DFT (PBEsol) predicts that CsGaS₂-mC16 (C2/c, monoclinic) (remark: doubtful: it includes the strain energy of another functional's geometry) has a formation enthalpy of -1.2 eV per atom.

DFT (PBE) predicts that the (112̄0) surface of Sr₂H₃I (P3̄m1, trigonal) (10.6 Å film) has a film thickness t from the outermost nuclear positions of 9.055 Å and a shortest nearest-neighbor distance of 2.326 Å.

DFT (PBE) gives Ti substituting for Sc (site 1 of 2) in Sc3In2N5 (C2/m) (1 in 9) a computed widest gap in the density of states around EF of 1.246 eV and a computed HOMO-LUMO gap of 0.000 eV.

optB88-vdW predicts that a two-dimensional crystal of LaYO₂I₂ (Imma, orthorhombic) (2 layers) has an electron affinity of 2.8 eV.

HSE06@PBE gives zinc-blende magnesium selenide (F4̄3m, cubic) a computed Eg (direct) of 3.561 eV. Experiment gives it a band gap of 4.05 eV (zinc blende, 300 K).

DFT (PBEsol) gives a slab cut parallel to the (001) plane of Mg-Zn compound Mg₂Zn (about 14 Å thick, with In for the outermost Mg) (remark: doubtful) a mean density of states in a window of roughly ±0.2 eV centred on EF of 0.386 states/eV per atom.

DFT (PBE) gives a neutral vacancy on the boron sublattice (site 1 of 2) in vanadium rhenium boride VReB₄ (P6̄m2, hexagonal) (24-atom cell) a mean density of states in a window of roughly ±0.4 eV centred on EF of 0.356 states/eV per atom.

DFT (PBE) predicts that CdZn3S2Se2 (P3m1) has an a of 4.020 Å and a c of 13.33 Å.

HSE06 hybrid DFT predicts that the (112̄0) surface of gallium aluminum nitride GaAlN₂ (R3m, rhombohedral) (4.7 Å film) has a computed band gap of 2.6 eV.

DFT (PBE) predicts that the (112̄0) surface of Hf-Li-Ga compound HfLiGa (P6̄m2, hexagonal) (11.0 Å film) has a computed band gap of 0.0 eV.

DFT (PBEsol) gives the (112̄0) surface of nickel cobalt oxide NiCoO₂ (R3̄m, rhombohedral) (4.2 Å film) a surface energy of 1.5 J m-2.

PBEsol+D3 predicts that a neutral Ga-on-P antisite (site 3 of 4) in InGa3Al2P6 (R3) (24-atom cell) has a largest atomic spin magnetic moment of 0.000 μ_B.

SevenNet-l3i5 (machine-learned potential) gives distrontium cuprate (Immm, orthorhombic) a mean atomic volume of 15 Å³/atom. When it is measured, the volume is 14.54 Å³/atom (diffraction).

DFT (PBEsol) predicts that TaNbCN (R3m, rhombohedral) has an a of 3.127 Å, a c of 15.36 Å, a density of 11.49 g/cm^3, an average nearest-neighbor distance ⟨dNN⟩ of 2.179 Å and a shortest nearest-neighbor distance of 2.154 Å.

DFT (PBEsol) gives a sheet of CrBr3 (R-3) (2 layers) a magnetic moment of 0.8 μ_B/atom.

DFT (PBE) gives the (110) surface of Na2CdSi (F-43m) (12.3 Å film) an electron work function of 2.2 eV.

DFT-LDA predicts that the (11-20) surface of Ge3SSeTe (P3m1) (7.9 Å film) has an electron affinity of 4.3 eV.

r2SCAN meta-GGA gives zirconium replacing hafnium in HfNbCN (R3m, rhombohedral) (14.3% Zr) an a of 3.188 Å, a c of 15.74 Å, a mean dopant–neighbour distance over the 6 closest atoms of 2.288 Å and a change in average atomic volume of 0.260 %.

PBE+D3(BJ) predicts that the (100) surface of sodium silver chloride Na₄AgCl₅ (Immm, orthorhombic) (4.0 Å film) has a computed band gap of 2.9 eV.

DFT (PBEsol) predicts that the titanium tantalum niobium nitride TiTaNb₂N₄ (P3m1, trigonal) has a mean density of states in a window of roughly ±0.4 eV centred on EF of 0.380 states/eV per atom.

SCAN gives C substituting for N (next to 1 In, 4 Sc and 1 Y) in YScInN3 (Imm2) (under -1% of biaxial strain in the (100) plane, 16.7% C) (remark: doubtful: the moment doesn't fit the electron count, so bands are partly filled on this k-mesh) a total magnetic moment per cell of 0.821 μ_B and a largest atomic spin magnetic moment of 0.232 μ_B.

DFT (PBEsol) predicts that a slab cut parallel to the (101̄0) plane of tantalum nitride (about 8 Å thick) has an electron work function of 4.4 eV.

DFT-LDA gives a two-dimensional crystal of indium monosulfide (P6̄m2, hexagonal) (1 layer) (remark: doubtful: it includes the strain energy of another functional's geometry) a formation enthalpy of -0.6 eV per atom.

PET-OMat-S (machine-learned potential) gives nitrogen replacing carbon in titanium tantalum carbide TiTaC₂ (R3̄m, rhombohedral) (1 in 14) a ΔE_sub of -1.3 eV.